Simulation summary

compound & symmetry & case & theory & cell volume per atom [Å³/atom] & observed \\
\hline
K$_{3}$BrI$_{2}$ & P$\bar{3}$m1, trigonal & - & WC & 40.7 & - \\
TaCdSbO$_{6}$ & F$\bar{4}$3m, cubic & - & DFT-PBEsol & 13.3 & - \\
ordered Ga$_{0.5}$In$_{0.5}$Sb & P3m1, trigonal & +2% (0001) biaxial strain & DFT (LDA) & 31.6 & - \\
cubic HfSrO$_{3}$ & - & - & DFT (LDA) & 13.5 & - \\
In$_{5}$PAs$_{3}$Sb & R3m, rhombohedral & - & DFT-PBEsol & 28.9 & - \\
CsCl-type LiHg & Pm-3m & +1.5% uniaxial strain along [110] & PET-OMat-S (machine-learned potential) & 18.7 & unstrained LiHg (Pm-3m): volume 17.76 Å³/atom (diffraction) \\
ordered Cd$_{0.5}$Hg$_{0.5}$Te & P3m1, trigonal & +2% (0001) biaxial strain & DFT (LDA) & 34.6 & - \\
alpha-Si$_{3}$N$_{4}$ & - & -1.6% (10$\bar{1}$0) biaxial strain & GFN1-xTB (tight binding) & 11.2 & unstrained Si3N4 (P31c): volume 10.49 Å³/atom (diffraction) \\
InSb & Cmcm, orthorhombic & - & DFT (r2SCAN) & 28.8 & InSb (F-43m): volume 34.12 Å³/atom (diffraction) \\
AlScLu$_{2}$O$_{6}$ & P4/mmm, tetragonal & - & DFT-PBE & 11.4 & - \\
NiCu & P$\bar{6}$m2, hexagonal & pressurized to 2.5 GPa & DFT-PBE & 11.2 & - \\
HfTi3O8 & Immm & -1% uniaxial strain along [010] & DFT-PBE & 11.1 & - \\
TiMg$_{2}$GeO$_{6}$ & R3, rhombohedral & +0.5% (0001) biaxial strain & MACE-MPA-0 (machine-learned potential) & 10.4 & - \\
HfZr2TiO8 & C222 & +3.6% biaxial strain in the (001) plane & DFT-PBEsol & 13.7 & - \\
Ru$_{3}$NbO$_{8}$ & Cmmm, orthorhombic & - & DFT-PBEsol & 10.8 & - \\
Sc$_{2}$BeP$_{2}$S & P$\bar{6}$m2, hexagonal & - & PET-MAD-S 1.6+D3(BJ) (machine-learned potential) & 21.0 & - \\